- Bi₃O₄Cl in #15: r²SCAN modulus of elasticity in shear 22 GPa, Young's modulus 57 GPa
- Ti₂TaC₂ in #15: PBEsol modulus of elasticity in shear 136 GPa, Young's modulus 334 GPa
- RaSrAuSi₃ in #69: r²SCAN modulus of elasticity in shear 44 GPa, Young's modulus 106 GPa
- Ba₂Hf₃S₈ in #12: r²SCAN+rVV10 modulus of elasticity in shear 16 GPa, Young's modulus 44 GPa
- In₂Ti₂O₇ in #227: r²SCAN+rVV10 modulus of elasticity in shear 71 GPa, Young's modulus 192 GPa
- Ca₂HgZnSe₄ in #121: r²SCAN modulus of elasticity in shear 7 GPa, Young's modulus 19 GPa
- CuAsTe in #62: PBEsol modulus of elasticity in shear 21 GPa, Young's modulus 57 GPa
- MgMn₅O₈ in #119: r²SCAN+U modulus of elasticity in shear 55 GPa, Young's modulus 146 GPa
- TcBe₁₆Sn₈Ge₇As₃₂ in #81: r²SCAN modulus of elasticity in shear 50 GPa, Young's modulus 122 GPa
- AlZr₃N₂ in #194: r²SCAN modulus of elasticity in shear 123 GPa, Young's modulus 299 GPa
- Ni₁₃Al₄Sb₂Si₂O₂₈ in #12: r²SCAN+U modulus of elasticity in shear 61 GPa, Young's modulus 164 GPa
- CeMnSi in #129: r²SCAN modulus of elasticity in shear 48 GPa, Young's modulus 115 GPa
- L12 ScAl₃: r²SCAN+rVV10 modulus of elasticity in shear 81 GPa, Young's modulus 189 GPa; vs experimental value: shear modulus 68.4 GPa (polycrystal, ultrasonic pulse echo), Young's modulus 166 GPa (L1_2, 298 K)
- Zr5GaSn3 in P63/mcm: PBEsol modulus of elasticity in shear 78 GPa, Young's modulus 192 GPa
- Ta₂NbRe in #225: r²SCAN modulus of elasticity in shear 74 GPa, Young's modulus 202 GPa
- anatase (TiO₂): r²SCAN+U modulus of elasticity in shear 62 GPa, Young's modulus 170 GPa; vs experimental value: TiO2 (P42/mnm): Young's modulus 273 GPa (density 4200 kg/m3, read from graph); TiO2 (rutile, P42/mnm): shear modulus 113.1 GPa